## CdI2-type PtSe$_2$, freestanding sheet, layer count 2
PBE+D3(BJ) results
mean NN distance: 2.518 Å
distance between the outermost atomic planes: 7.603 Å
average interlayer distance d: 4.979 Å

## PdNiGaAs (Pmn21), (100) surface, 7.0 Å film
r2SCAN+rVV10 results
remark: doubtful: it includes the strain energy of another functional's geometry
surface energy γ: 1.48 J/m²

## EuOs4Sb12 (Im-3), neutral Os-on-Sb antisite, 34-atom cell, from the pure elements
MACE-MPA-0 (machine-learned potential) results
E$_f$: 2.53 eV

## TiNbGe4 (Amm2), (010) surface, 7.4 Å film
r²SCAN results
vacuum work function: 4.60 eV

## GaS (gallium sulfide) (P$\bar{6}$m2), freestanding sheet, layer count 3
HSE06@PBE results
electron affinity (EA): 3.73 eV

## In$_6$S$_2$SeTe$_3$, freestanding sheet
GGA-PBE results
remark: doubtful
electron affinity (EA): 4.31 eV

## CGe$_3$ (P$\bar{3}$m1), $\mathrm{As_{Ge}}$ (next to 4 Ge), 1 out of 24
PBE+D3(BJ) results
mean density of states in a window of roughly ±0.4 eV centred on E$_F$: 0.186 states/eV per atom

## CrF$_2$ (chromium fluoride) (P2$_1$/c)
HSE results
maximum local spin moment: 3.775 Bohr magnetons
measured: ordered moment 4 μB (distorted rutile, for Cr)

## CdZn2SeTe2 (P3m1)
PET-MAD-S 1.6 (machine-learned potential) results
polycrystalline shear modulus in the Voigt-Reuss-Hill approximation: 19.75 GPa
modulus of elasticity (Hill average): 51.74 GPa
single-crystal elastic constant C11: 72.87 GPa
single-crystal elastic constant C12: 28.78 GPa
single-crystal elastic constant C13: 29.60 GPa
single-crystal elastic constant C33: 87.89 GPa

## Sc$_2$O$_3$ (scandium oxide) (R$\bar{3}$c), (0001) facet, t$_{film}$ = 9.4 Å
GGA-PBEsol results
surface energy γ: 1.32 J/m²

## IrSi (iridium silicide) (P2$_1$3), (001) facet, t$_{film}$ = 4.7 Å
HSE results
remark: doubtful: the step to a band edge, which was taken from another method's bands, may not hold here
calculated minimum direct band gap: 0.677 eV

## GeSi$_5$ (P3m1), (11$\bar{2}$0) facet, 3.9 Å layer with hydrogen surface passivation
GGA-PBE results
calculated minimum direct band gap: 2.127 eV

## AuCd-type IrMo, (001) facet, t$_{film}$ = 19.2 Å
vdW-DF-cx results
vacuum work function: 4.81 eV

## alpha-LiFeO2-type InLiO$_2$, (100) facet, t$_{film}$ = 6.5 Å
GGA-PBE results
electron affinity (EA): 3.63 eV

## CdSe (cadmium selenide) (P6$_3$/mmc)
r²SCAN results
mean atomic volume: 23.3 Å^3/atom
measured: CdSe (P63mc): volume 28.05 Å³/atom (diffraction)

## Hf$_2$CoCuGe$_2$ (hafnium cobalt copper germanide) (R3m), (11$\bar{2}$0) facet, t$_{film}$ = 4.1 Å
GGA-PBEsol results
electron affinity (EA): 3.94 eV

## La$_2$Y$_2$Lu$_2$O$_9$ (lanthanum yttrium lutetium oxide) (P3m1), $\mathrm{F_{O}}$ (next to 3 La and 1 Lu), 1 out of 27
r²SCAN results
total spin magnetic moment of the cell: 1 Bohr magnetons
maximum local spin moment: 0.051 Bohr magnetons

## WMoTe$_4$ (tungsten molybdenum telluride) (Cm), freestanding sheet, 1L
BLYP results
calculated minimum direct band gap: 1.079 eV

## rock-salt NZr (Fm$\bar{3}$m), (001) facet, t$_{film}$ = 6.8 Å
GGA-PBE results
mean density of states in a window of roughly ±0.2 eV centred on E$_F$: 0.320 states/eV per atom

## In3Ga3PAs5 (P3m1)
GGA-PBE results
remark: doubtful
single-crystal elastic constant C44: 25.58 GPa
Poisson's ratio (Hill): 0.286
estimated Vickers hardness (empirical correlation): 4.121 GPa

## GaN (gallium nitride) (Cmc2$_1$), at a (11$\bar{2}$0) biaxial strain of -1.2%
GGA-PBEsol results
calculated largest energy gap near the Fermi level: 1.982 eV
calculated energy separation between the highest filled and lowest empty states: 1.982 eV
measured: unstrained GaN (wurtzite, P63mc): band gap 3.5 eV (300 K)

## Hf5Zr2N7 (R-3m), C substituting for N (site 4 of 4), 4.76% C
r²SCAN results
mean density of states in a window of roughly ±0.4 eV centred on E$_F$: 0.291 states/eV per atom

## MgZnO2 (P3m1)
GGA-PBEsol results
mean atomic volume: 11.8 Å^3/atom

## Ge$_4$Mo$_3$Si$_4$W (P4mm), $\mathrm{As_{Si}}$ (next to 3 Ge, 3 Mo, 2 Si and 2 W), 1 out of 8
GGA-PBE results
unit-cell parameter a: 4.653 Å
c lattice constant: 8.127 Å
doped-site bond distance d$_{avg}$, averaged over the 10 nearest neighbours: 2.708 Å
atomic volume change ΔΩ/Ω$_0$: 1.037 %